When zinc-blende BeO (biaxially strained by -1.5% in the (001) plane) is calculated with PET-OMat-S (machine-learned potential), the mean lattice thermal conductivity at 300 K is 377.2 W/(m K), the lattice thermal conductivity across the c axis at 300 K is 374.7 W/(m K), the lattice thermal conductivity along the c axis at 300 K is 382.2 W/(m K) and the mean lattice thermal conductivity at 300 K with a single isotope of each element is 386.4 W/(m K). Experiment gives unstrained BeO (P63mc) a thermal conductivity of 250 W/(m K) (substrate) and a thermal conductivity of 240 W/(m K) (298 K). Experiment gives unstrained BeO (bromellite, P63mc) a thermal conductivity of 370 W/(m K) (in the basal plane).
When Cu2HgSiSeTe3 (space group Cm) (-3.6% uniaxial strain along [100], other dimensions held) is calculated with GGA-PBEsol, the energy relative to the unstrained cell is 10.18 meV/atom and the uniaxial stress, positive in tension is -3.579 GPa.
We ran vdW-DF on Rh3In (space group Pm-3m) (in the Pt3In lattice) (remark: without LO-TO splitting) and found that its top optical phonon is 166 cm⁻¹.
We ran HSE on Ca3ZnO4 (space group Cmmm) and found that its calculated smallest direct gap is 4.675 eV.
We ran HSE12s on Ni5PdCu2 (space group I4/mmm) and found that its density of states within about 0.2 eV of the Fermi level is 0.283 states/eV per atom, its spin polarisation near the Fermi level is -18.78 % and its largest spin moment on one atom is 1.624 μB.
When SO2 (space group Ima2) is calculated with HSE (remark: doubtful: it includes the strain energy of another functional's geometry), the energy of formation is -1.0 eV per atom.
When ordered GaAs0.25Sb0.75 (space group Pmm2) (in the In4AsSb3 lattice) is calculated with HSE, the calculated band gap is 0.0 eV. In the lab, unstrained GaAs0.25Sb0.75 (alloy, F-43m) shows a band gap of 0.68 eV (polycrystal, 300 K, optical).
When Mg2Y2LuIn (space group P-3m1) (biaxially strained by -0.75% in the (0001) plane) is calculated with HSE, the lowest optical phonon at the zone centre (negative if imaginary) is 79.81 cm⁻¹.
We ran HSE on YRhPt (space group Imma) and found that its density of states within about 0.2 eV of the Fermi level is 0.690 states/eV per atom.
When RhAgCu2 (space group Pmm2) is calculated with HSE, the calculated band gap is 0.0 eV.
When K2VCl3F (space group Immm) is calculated with HSE (remark: not the ground state), the largest spin moment on one atom is 2.404 μB.
We ran r²SCAN+rVV10 on ordered Mg0.6Zn0.4Te (space group I-4m2) and found that its volume is 31 Å³ per atom.
When LaYSnSe (space group R3m) is calculated with GGA-PBEsol, the energy of formation is -1.3 eV per atom.
We ran GGA-PBEsol on Pb4CdS3Se2 (space group I4mm) (biaxially strained by +0.75% in the (110) plane) and found that its volume is 26 Å³ per atom.
We ran GGA-PBEsol on ordered Sn1.5Si1.5Pb (space group Amm2) (pressure: 1 GPa) (remark: without LO-TO splitting) and found that its top optical phonon is 395 cm⁻¹.
We ran MACE-MPA-0 (machine-learned potential) on Ag2Zn5Al (space group I4/mmm) and found that its lowest optical phonon at the zone centre (negative if imaginary) is 55.93 cm⁻¹.
We ran GGA-PBEsol on RbScO2 (space group P63/mmc) and found that its lowest optical phonon at the zone centre (negative if imaginary) is 70.01 cm⁻¹.
When BaYB2O6 (space group R-3) is calculated with SevenNet-0 (machine-learned potential), the volume is 15 Å³ per atom.
We ran HSE06+D3(BJ) on Sn2S3Te (space group Pm) (on the lattice of W2S3Te) and found that its density of states within about 0.2 eV of the Fermi level is 0.255 states/eV per atom.
We ran r²SCAN on ordered CsCaSb0.25P0.25As0.5 (space group I4mm) and found that its mean electron mass is 0.55 electron masses.
When Mg2YNbO6 (space group R3) is calculated with r²SCAN+rVV10, the volume is 11 Å³ per atom.
When Ba3Y (space group P-6m2) is calculated with HSE, the calculated band gap is 0.0 eV.
When ordered MnCoHf0.5Zr0.5Si2 (space group C222) is calculated with GGA-PBEsol, the energy of formation is -0.7 eV per atom.
We ran r²SCAN on NiIr5 (space group P-6m2) and found that its resistivity times mean free path, ρλ (along c) is 6.577 10⁻¹⁶ Ω m².
We ran GGA-PBEsol on Sr2PbSnO6 (space group P21/c) (remark: without LO-TO splitting) and found that its top optical phonon is 639 cm⁻¹.
When B2 PdCu (pressure: 16 GPa) is calculated with r²SCAN, the volume is 12 Å³ per atom. In the lab, PdCu (Pm-3m) at ambient pressure shows a volume of 13.34 Å³/atom (diffraction).
When Si3C (space group Imm2) (biaxially strained by -4.5% in the (001) plane) is calculated with HSE, the calculated band gap is 0.0 eV.
We ran MACE-MPA-0 (machine-learned potential) on BiCuOS (space group P4/nmm) and found that its volume is 16 Å³ per atom.
We ran HSE on Mo4InC2As (space group P-6m2) and found that its density of states within about 0.2 eV of the Fermi level is 0.474 states/eV per atom.
When Bi2O2Te (space group I4/mmm) (+1.6% biaxial strain parallel to (110), zero out-of-plane strain) is calculated with LDA (VWN), the density of states within about 0.2 eV of the Fermi level is 0.079 states/eV per atom.
When K2CdSiSe4 (space group I-4) is calculated with r²SCAN (remark: without LO-TO splitting), the top optical phonon is 410 cm⁻¹.
We ran HISS on Ti4AuZnC2 (space group P-6m2) and found that its calculated band gap is 0.0 eV.